With r2SCAN, we obtain for the scandium hafnium palladium silicide ScHfPd4Si2 in Amm2, No. 38 a calculated SOC-corrected band gap of 0.00 eV.
With r²SCAN+U+rVV10, we obtain for Co(OH)2 in C2/m a mean Bader atomic volume of cobalt of 9.4 Å3, a mean Bader atomic volume of oxygen of 13.1 Å3 and a mean Bader atomic volume of hydrogen of 1.9 Å3.
With r2SCAN, we obtain for the vanadium gallium arsenide V12GaAs3 in Pmmm, No. 47 an unscreened free-electron (Drude) plasma energy of 2.70 eV, a minimum unscreened plasma energy over polarizations of 2.59 eV, a first (lowest) plasmon energy of 20.94 eV, a solar absorptance of an opaque sample of 38 %, a VLT (10 nm film) of 13 % and a hyperbolic window width of 0.00 eV.
With r²SCAN+U+rVV10, we obtain for pyrochroite Mn(OH)2 a maximum local spin magnetic moment μ_spin within a sphere of 4.29 Bohr magnetons. Experimentally, it has an ordered moment of 4.95 μB (powder, for Mn, low-temperature magnetic structure determination).
Calculations on Rb2NaInBr6 in I4/m with r²SCAN+rVV10 shifted to the HSE06 gap yield a static refractive index n(0) of 1.79, an electronic dielectric constant of 3.22, a n(589 nm) of 1.84, a long-wavelength Δn of 0.000, a birefringence at 589 nm of 0.001 and an Abbe number V_d of 24.
With r2SCAN, we obtain for ordered EuNi2Ge0.5Si1.5 in P4mm, No. 99 a 5d-projected local density of states at the Fermi level per eV per europium atom of 0.59, a 4f-projected local density of states at the Fermi level per eV per europium atom of 1.33, a 3d-projected local density of states at the Fermi level per eV per nickel atom of 0.74, a 4s-projected local density of states at the Fermi level per eV per germanium atom of 0.034, a 4p-projected local density of states at the Fermi level per eV per germanium atom of 0.42 and a 3p-projected local density of states at the Fermi level per eV per silicon atom of 0.39.
With r2SCAN, we obtain for the Mg-Rh-Zn compound Mg3Rh3Zn in Cmmm, No. 65 a hyperbolic window width of 0.00 eV and an average interband ε₂ between 800 and 2500 nm of 19.
With r²SCAN+rVV10, we obtain for BaSmCuTeSe2 in Cmcm, No. 63 a m_e* of 0.60 m_e.
Calculations on D019 MoCo3 with r2SCAN yield a d ln μ/d ln V of the magnetic moment μ of 2.50 and an inverse volume compressibility of 227 GPa.
With HSE06, we obtain for K3Co2Cl2F5 in Imm2, No. 44 a calculated bandgap of 5.02 eV.
With r2SCAN, we obtain for the Ta-Ir-Ga compound Ta2IrGa3 in P6_3/mmc, No. 194 a 5d-projected electron count per Ta site in the occupied bands of 4.0, a mean energy of the filled tantalum 5d states measured from the Fermi level of -2.25 eV, a 5d-projected electron count per Ir site in the occupied bands of 8.0, a mean energy of the filled iridium 5d states measured from the Fermi level of -3.50 eV, a 4s-projected electron count per Ga site in the occupied bands of 0.9 and a mean energy of the filled gallium 4s states measured from the Fermi level of -8.15 eV.
Calculations on RbC2N7O6 in P-1, No. 2 with HSE06 yield a calculated smallest direct gap of 3.90 eV and a calculated SOC-corrected band gap of 3.90 eV.